{"compound": "D022 niobium trialuminide", "system": "-2.4% biaxial strain in the (110) plane", "method": "LDA", "remark": "without LO-TO splitting", "highest zone-center phonon frequency [cm-1]": 409}
{"compound": "tetragonal Al2RhTi", "space_group": "I4/mmm", "system": "at 4.5 GPa", "method": "HSE06", "remark": "without LO-TO splitting", "highest zone-center phonon frequency [cm-1]": 371}
{"compound": "tetragonal CaSrSb", "space_group": "I4/mmm", "system": "at 4 GPa", "method": "vdW-DF-C09", "remark": "without LO-TO splitting", "highest zone-center phonon frequency [cm-1]": 235}
{"compound": "Sn3GeS2Se6", "space_group": "P3m1", "system": "-2.4% uniaxial strain along [1-100]", "method": "r2SCAN+D3(BJ)", "remark": "without LO-TO splitting", "highest zone-center phonon frequency [cm-1]": 339}
{"compound": "tetragonal GaZnTi2", "space_group": "P4/mmm", "method": "HSEsol", "remark": "without LO-TO splitting", "highest zone-center phonon frequency [cm-1]": 337}
{"compound": "AlTa3C2 MAX phase", "system": "at 4 GPa", "method": "r2SCAN", "remark": "without LO-TO splitting", "highest zone-center phonon frequency [cm-1]": 713}
{"compound": "hexagonal CdSnSe2", "space_group": "P6_3mc", "method": "rVV10", "remark": "without LO-TO splitting", "highest zone-center phonon frequency [cm-1]": 190}
{"compound": "tetragonal ZnCaSi2N4", "space_group": "I-4", "method": "PBEsol", "remark": "without LO-TO splitting", "highest zone-center phonon frequency [cm-1]": 886}
{"compound": "cubic PbRhTiLi", "space_group": "F-43m", "method": "PET-OMAD-S+D3(BJ) (machine-learned potential)", "remark": "without LO-TO splitting", "highest zone-center phonon frequency [cm-1]": 400}
{"compound": "cubic GaPtGe", "space_group": "F-43m", "method": "HSE06", "remark": "without LO-TO splitting", "highest zone-center phonon frequency [cm-1]": 165}
{"compound": "AlZn3", "space_group": "R-3m", "system": "+3% biaxial strain in the (0001) plane", "method": "r2SCAN", "remark": "without LO-TO splitting", "highest zone-center phonon frequency [cm-1]": 289}
{"compound": "cubic RhAgCaH6", "space_group": "F-43m", "method": "r2SCAN", "remark": "without LO-TO splitting", "highest zone-center phonon frequency [cm-1]": 1958}
{"compound": "stannite Cu2HgGeS4", "space_group": "I-42m", "method": "r2SCAN", "remark": "without LO-TO splitting", "highest zone-center phonon frequency [cm-1]": 373}
{"compound": "In3Al2P3As2", "space_group": "Imm2", "system": "+1% biaxial strain in the (001) plane", "method": "GFN1-xTB (tight binding)", "remark": "without LO-TO splitting", "highest zone-center phonon frequency [cm-1]": 388}
{"compound": "hexagonal GaBaBO3F2", "space_group": "P6_3/m", "method": "PBEsol", "remark": "without LO-TO splitting", "highest zone-center phonon frequency [cm-1]": 1268}
{"compound": "full-Heusler Fe2MnSi", "system": "+3.6% shear strain between [110] and [001]", "method": "MACE-MPA-0 (machine-learned potential)", "remark": "without LO-TO splitting", "highest zone-center phonon frequency [cm-1]": 324}
{"compound": "POF", "space_group": "P21", "method": "PET-OMat-S+D3(BJ) (machine-learned potential)", "remark": "without LO-TO splitting", "highest zone-center phonon frequency [cm-1]": 912}
{"compound": "NiAs-type SnAu", "method": "PET-MAD-S 1.6 (machine-learned potential)", "remark": "without LO-TO splitting", "highest zone-center phonon frequency [cm-1]": 160}
{"compound": "rhombohedral HgCdSeTe", "space_group": "R3m", "system": "+1% biaxial strain in the (0001) plane", "method": "Stillinger-Weber (force field)", "remark": "without LO-TO splitting", "highest zone-center phonon frequency [cm-1]": 236}
{"compound": "Hf2SnSe4Te2", "space_group": "P3m1", "system": "on the lattice of Hf2TiSe4Te2", "method": "r2SCAN+D3(BJ)", "remark": "without LO-TO splitting", "highest zone-center phonon frequency [cm-1]": 239}
{"compound": "scheelite-type scandium orthovanadate", "system": "+2% biaxial strain in the (110) plane, other dimensions held", "method": "PBEsol", "remark": "without LO-TO splitting", "highest zone-center phonon frequency [cm-1]": 806, "expt.": "unstrained ScVO4 (I41/a): highest zone-centre phonon = 826.1 cm⁻¹ (powder, Raman)"}
{"compound": "BaBeSi", "space_group": "Pnma", "method": "r2SCAN", "remark": "without LO-TO splitting", "highest zone-center phonon frequency [cm-1]": 545}
{"compound": "wurtz-stannite CdAg2SiS4", "system": "-0.8% biaxial strain in the (010) plane", "method": "PBEsol", "remark": "without LO-TO splitting", "highest zone-center phonon frequency [cm-1]": 515}
{"compound": "cubic ZnPdAgMg", "space_group": "F-43m", "method": "MACE-MPA-0 (machine-learned potential)", "remark": "without LO-TO splitting", "highest zone-center phonon frequency [cm-1]": 232}